compound; space group; case; method; result; experiment
rhombohedral AlCTi₃; No. 166; -; DFT (r2SCAN); "lattice constant a 5.900 Å; lattice constant c 7.219 Å; density 4.180 g/cm³; mean distance to the nearest neighbour 2.258 Å; mean distance from C to its 6 nearest neighbours 2.085 Å"; -
triclinic Cd₅HgS₄Te₂; No. 1; -; DFT (r2SCAN); "lattice constant a 4.322 Å; lattice constant b 7.496 Å; lattice constant c 11.41 Å"; -
rhombohedral ScSe₈Zr₄; No. 166; -; DFT (r2SCAN); "lattice constant a 7.534 Å; lattice constant c 19.18 Å"; -
Ni2Zn3Ge; Fd-3m; Pt substituting for Ni, 1 in 8; DFT (r2SCAN); "lattice constant a 10.85 Å; mean distance from the doped site to its 12 nearest neighbours 2.665 Å; change in volume per atom 2.688 %"; -
hexagonal ScTe; No. 194; -; DFT (r2SCAN); "lattice constant a 4.132 Å; lattice constant c 13.74 Å"; a = 4.097, c = 13.602 Å (293 K, diffraction)
β-B₄CuO₇; -; Ge substitutional on B (Ge_B) (site 2 of 2), 1 out of 16; DFT (r2SCAN); "lattice constant a 11.00 Å; lattice constant b 6.569 Å; lattice constant c 5.171 Å; mean distance from the doped site to its 4 nearest neighbours 1.713 Å; change in volume per atom 4.557 %"; -
tetragonal CoFeP₂Pd₂; No. 115; Ag substitutional on Pd (Ag_Pd), 1 out of 8; DFT (r2SCAN); "lattice constant a 3.622 Å; lattice constant c 5.786 Å; mean distance from the doped site to its nearest neighbour 2.414 Å; change in volume per atom 1.102 %"; -
orthorhombic Pd₅V; No. 65; -; DFT (r2SCAN); "lattice constant a 3.881 Å; lattice constant b 11.64 Å; lattice constant c 3.891 Å; density 11.01 g/cm³; mean distance to the nearest neighbour 2.708 Å; shortest distance between two atoms 2.700 Å"; -
LuAgTe2; P-3m1; As substituting for Te, 1 in 18; DFT (r2SCAN); "lattice constant a 4.276 Å; lattice constant c 6.997 Å; mean distance from the doped site to its 6 nearest neighbours 2.733 Å; change in volume per atom -1.316 %"; -
rhombohedral C; No. 166; -; r2SCAN+rVV10; "lattice constant a 2.455 Å; lattice constant c 20.45 Å"; -
CsKNa2Te2; P4mm; Br substituting for Te (site 2 of 2), 1 in 8; DFT (r2SCAN); "lattice constant a 5.178 Å; lattice constant c 8.741 Å; mean distance from the doped site to its 4 nearest neighbours 3.016 Å; change in volume per atom 2.227 %"; -
Ca2Ir3NiGe4; C222; In substituting for Ge (site 1 of 3), 1 in 12; DFT (r2SCAN); "lattice constant a 5.863 Å; lattice constant b 5.859 Å; lattice constant c 10.40 Å; mean distance from the doped site to its 4 nearest neighbours 2.637 Å; change in volume per atom 1.257 %"; -